We ran r2SCAN on a (010)-oriented surface of TaMoSi (No. 46) (6.0 Å thin film) and found that its DOS near EF (about ±0.2 eV) is 0.706 states/eV per atom. When a (110)-oriented surface of Ti2Al3 (No. 83) (4.4 Å thin film) is calculated with r2SCAN, the DOS near EF (about ±0.2 eV) is 1.237 states/eV per atom. We ran HLE17 on Ti3Ir2NiGa3 (P-62m) and found that its DOS near EF (about ±0.2 eV) is 0.475 states/eV per atom. We ran PBEsol on a (10-10)-oriented surface of Nb2Co3Sn (No. 194) (8.6 Å thin film) and found that its DOS near EF (about ±0.2 eV) is 1.303 states/eV per atom. When Sc2Rh4Pt2B (I4/mmm) is calculated with r2SCAN, the DOS near EF (about ±0.2 eV) is 0.705 states/eV per atom. When UAsS (I4/mmm) is calculated with HSE06, the DOS near EF (about ±0.2 eV) is 0.409 states/eV per atom, the spin polarization P close to the Fermi level is 71.83 % and the highest spin magnetic moment among all atomic sites is 2.285 μB. In experiments on UAsS (P4/nmm), the ordered moment is 1.24 μB (for U, 4 K, neutron powder diffraction). When a (100)-oriented surface of Co2PtSi2 (No. 127) (13.2 Å thin film) is calculated with LDA (remark: doubtful: a missing or small moment may come from starting with too little spin, or none), the DOS near EF (about ±0.2 eV) is 0.739 states/eV per atom. When the (100) surface of Ti3Sn (I4/mmm) (6.0 Å film) is calculated with r2SCAN, the DOS near EF (about ±0.2 eV) is 1.212 states/eV per atom. We ran PBEsol on a (11-20)-oriented surface of CrMoCN (No. 156) (4.2 Å thin film) and found that its DOS near EF (about ±0.2 eV) is 0.599 states/eV per atom. We ran HSE06 on a (010)-oriented surface of Y3Si (No. 62) (13.6 Å thin film) and found that its DOS near EF (about ±0.2 eV) is 0.770 states/eV per atom. When a film with its surfaces parallel to the (0001) planes of MgAg3Zn3 (film thickness ~9 Å, plane indexed on the ordered lattice, Hg replacing the outermost Ag atoms) is calculated with optPBE-vdW, the DOS near EF (about ±0.2 eV) is 0.329 states/eV per atom. We ran HSE06 on a (110)-oriented surface of Sr2In3Bi2 (No. 12) (4.7 Å thin film) (remark: doubtful) and found that its DOS near EF (about ±0.2 eV) is 0.331 states/eV per atom. When a film with its surfaces parallel to the (101) planes of RuIrCu (about 10 Å thick, with rhodium in place of the outermost copper) is calculated with HISS, the DOS near EF (about ±0.2 eV) is 0.643 states/eV per atom. We ran r2SCAN on the (010) surface of TaPd2 (Immm) (3.8 Å film) and found that its DOS near EF (about ±0.2 eV) is 0.913 states/eV per atom. We ran vdW-DF2 on the (100) surface of MnAuZn2 (I-4m2) (8.0 Å film) and found that its DOS near EF (about ±0.2 eV) is 0.533 states/eV per atom, its spin polarization P close to the Fermi level is -40.64 % and its highest spin magnetic moment among all atomic sites is 4.047 μB. We ran HSE06 on MnNi2Al3 (P4/mmm) and found that its DOS near EF (about ±0.2 eV) is 0.293 states/eV per atom, its spin polarization P close to the Fermi level is -6.72 % and its highest spin magnetic moment among all atomic sites is 3.436 μB. We ran r2SCAN+SOC on a (11-20)-oriented surface of HfZr2NbN4 (No. 166) (8.0 Å thin film) and found that its DOS near EF (about ±0.2 eV) is 0.557 states/eV per atom. When SrLaZn2Si2 (P-3m1) is calculated with r2SCAN, the DOS near EF (about ±0.2 eV) is 0.368 states/eV per atom. When a (110)-oriented surface of TaMo3 (No. 225) (8.9 Å thin film) is calculated with HSE06 (remark: doubtful), the DOS near EF (about ±0.2 eV) is 0.574 states/eV per atom. When a (100)-oriented surface of Y2PdGe2 (No. 127) (13.5 Å thin film) is calculated with BLYP, the DOS near EF (about ±0.2 eV) is 0.592 states/eV per atom. We ran HISS on a (100)-oriented surface of La3Ni7Cu2 (No. 12) (4.1 Å thin film) and found that its DOS near EF (about ±0.2 eV) is 0.229 states/eV per atom. We ran PBEsol on a film with its surfaces parallel to the (110) planes of Y3Pt2Ni (parent-cubic {110} orientation, with a thickness of about 12 Å) and found that its DOS near EF (about ±0.2 eV) is 0.663 states/eV per atom. When a (0001)-oriented surface of Ta4Mo (No. 166) (4.7 Å thin film) is calculated with MS0, the DOS near EF (about ±0.2 eV) is 1.065 states/eV per atom. When a (100)-oriented surface of Ti2Co2Pd (No. 127) (6.7 Å thin film) is calculated with BEEF-vdW, the DOS near EF (about ±0.2 eV) is 0.943 states/eV per atom.